According to r2SCAN+D3(BJ)-ATM, Sr2HfTiO6 (P4/mmm) has a volume of 12.9 Å³/atom.

According to r²SCAN, Ag2CuSn2 (I4/mmm, tetragonal) has a volume of 20.0 Å³/atom.

At the PET-OMat-S (machine-learned potential) level, In4PAsSb2 (C2, monoclinic) shows a volume of 32.1 Å³/atom.

According to r2SCAN-L, ψ-Au3In2 has a volume of 21.9 Å³/atom.

According to rev-vdW-DF2, InSiTe3 (P-31m, trigonal) has a volume of 31.3 Å³/atom.

According to HSE, Cu5Al3 (P3m1) has a volume of 13.4 Å³/atom.

At the SevenNet-l3i5 (machine-learned potential) level, Hg4ZnSe5 (R-3m) shows a volume of 23.5 Å³/atom.

At the r2SCAN+D3(BJ) level, C4H5BrAtN3 (P-1) shows a volume of 14.3 Å³/atom.

According to rVV10, CH7F5N6O2S (P-1, triclinic) (at 2 GPa) has a volume of 8.8 Å³/atom. Experimentally, CH7F5N6O2S (P-1) at ambient pressure has a volume of 10.11 Å³/atom (293 K, diffraction).

At the mBEEF level, Mn2Ge (P63/mmc) (-2% uniaxial strain along [0001]) (remark: doubtful) shows a volume of 13.2 Å³/atom.

At the SevenNet-0 (machine-learned potential) level, Ba3YZn4 (P4/mmm, tetragonal) shows a volume of 31.0 Å³/atom.

At the SevenNet-0 (machine-learned potential) level, AgCd2AlS4 (Aem2, orthorhombic) shows a volume of 24.0 Å³/atom.

At the r²SCAN level, Sc2Pd3Ag (P4mm, tetragonal) (+2% biaxial strain in the (001) plane) shows a volume of 17.6 Å³/atom.

At the HSE level, AuAsTe (C2/c) shows a volume of 26.8 Å³/atom.

According to GGA-PBEsol, Na2AlBO4 (I-4) has a volume of 10.4 Å³/atom.

According to SevenNet-l3i5 (machine-learned potential), ScInS2 (R3m) (at 3 GPa) has a volume of 21.4 Å³/atom.